Calculated properties

crystal, space group, case, theory, remark, result, experiment
CSi3Sn2, Cm, "(010) surface plane, 5.8 Å thick film", PET-OMAD-S (machine-learned potential), -, surface formation energy 1.04 J/m^2, -
beta-Hg, I4/mmm, "neutral He interstitial, 32-atom cell, from the pure elements", r2SCAN, doubtful, energy of formation 0.48 eV, -
TiMnTe8, P422, -, PET-OMat-S (machine-learned potential), -, cell volume per atom 30.4 Å³ per atom, -
Hf3ZrN, Pm-3m, -, SevenNet-0 (machine-learned potential), -, Hill-averaged shear modulus G_H 44.93 GPa; VRH Young's modulus 125.2 GPa; c11 293.2 GPa; c12 148.2 GPa; c44 32.28 GPa; Poisson's ratio (Voigt–Reuss–Hill average) 0.394, -
Li7O6Ta, R3, "germanium dopant on a lithium site (site 1 of 3), site fraction 1/14", r2SCAN, -, unit-cell parameter a 5.612 Å; lattice parameter c 14.88 Å; mean distance between the dopant and its 3 nearest neighbours 1.975 Å; atomic volume change ΔΩ/Ω_0 5.862 %, -
AgCuSr, -, "thin (11-20)-oriented layer, approximately 11 Å thick, with Au on the outermost Ag sites", v2-sregTM, doubtful, average DOS within approximately ±0.2 eV of the Fermi level 0.422 states/eV per atom, -
Ba5O15Ta4, P-3m1, "bromine dopant on an oxygen site (site 3 of 3), site fraction 1/15", TM, -, calculated largest eigenvalue gap in the neighborhood of the Fermi level 2.855 eV; calculated E_LUMO − E_HOMO 0.000 eV, "undoped Ba5O15Ta4 (P-3m1): band gap 3.98 eV (powder, UV-vis diffuse reflectance)"
Cu2Nb, I4/mmm, "(100) surface plane, 8.1 Å thick film", HSE06, -, calculated band gap 0.00 eV, -
InSb, Cmcm, "gallium dopant on an indium site (site 1 of 2), 16.7% Ga-doped", HISS, -, average DOS within approximately ±0.4 eV of the Fermi level 0.303 states/eV per atom, -
Ca2MgSr2, I4/mmm, "(110) surface plane, 8.8 Å thick film", optB88-vdW, doubtful: it includes the strain energy of another functional's geometry, surface formation energy 0.48 J/m^2, -
NiTi, P2_1/m, "(100) surface plane, 11.3 Å thick film", PBEsol, -, nearest-neighbor distance averaged over all atoms 2.464 Å; film thickness measured between the outermost atomic centers 9.855 Å; smallest interatomic separation 2.431 Å, -
SrY2F8, P4/mmm, "Cl substituting for F, 1 in 24", HSE06, -, substitutional energy 2.66 eV, -